VMnP(100) surface in P4/nmm, film 3.5 angstroms in thickness / DFT (PBE) / mean nearest-neighbour distance 2.386 Å / slab thickness d between the centres of the outermost atoms 2.110 Å / smallest interatomic separation 2.380 Å
ordered PbS0.8Se0.2 in R-3m / DFT (PBE) (remark: doubtful: the gap is so narrow that the bands may be inverted) / conduction-band effective mass 0.12 mₑ
Na3AsS4 in P-421c, (001) surface, 7.2 Å film / rev-vdW-DF2 / electron affinity (EA) 4.3 eV
wurtzite LiCl(11-20) surface, film 7.9 angstroms in thickness / HSE06+D3(BJ) / electron affinity (EA) 1.5 eV
orthorhombic SrCuO2(001) surface, film 7.8 angstroms in thickness / DFT (PBEsol) / specific surface energy 0.9 J/m^2
ordered Sc0.75Al0.25N(010) surface in C2/m, film 6.2 angstroms in thickness / DFT (r2SCAN) (remark: doubtful: the cells may differ in a second way, such as a distortion that only some of them made, so their differences needn't come from the stated change) / calculated direct gap Eg,dir 1.693 eV
In2CO(11-20) surface in R3m, film 5.5 angstroms in thickness / SevenNet-l3i5 (machine-learned potential) / specific surface energy 1.0 J/m^2
NaLiTaNbO6 in R3 / DFT (PBE) / isotropic aggregate VS 3.045 km/s / θD^el 442.7 K
pyrite-type SiP2 in Pa-3, substitutional B impurity at the P site (BP), 1 out of 16 / DFT (PBEsol) / substitution energy 1.8 eV
CdZnSeS in I212121 / PBE0@PBE / calculated VBM–CBM gap 2.6 eV; vs experiment: Cd0.5Zn0.5S0.5Se0.5 (wurtzite, P63mc): band gap = 2.43 eV (film, 300 K, optical transmission)
BiSb(010) surface in P21/m, film 11.2 angstroms in thickness / DFT (r2SCAN) (remark: doubtful: it includes the strain energy of another functional's geometry) / specific surface energy 0.4 J/m^2
Y2LaScSi4O14 in C2 / DFT (LDA) (remark: doubtful) / conduction-band effective mass 2.27 mₑ
anatase-type SnO2(100) surface, film 8.0 angstroms in thickness / DFT (LDA) / specific surface energy 1.2 J/m^2
K3NaBa2Sn2O8 in P1 / PBE+D3(BJ) (remark: doubtful) / orientationally averaged effective hole mass (harmonic average) 1.764 mₑ
antifluorite Rb2Se(111) surface, film 9.2 angstroms in thickness / DFT (PBE) / E_vac − E_VBM 3.0 eV
Ga2Te3 in Cc / DFT (PBE) / a-axis lattice constant 7.355 Å / cell length b 12.90 Å / lattice parameter c 7.326 Å / volumetric mass density 5.273 g/cm³ / mean nearest-neighbour distance 2.638 Å / β (conventional cell) 108.8 degrees; vs experiment: Ga2Te3 (sphalerite, F-43m): density = 5.75 g/cm³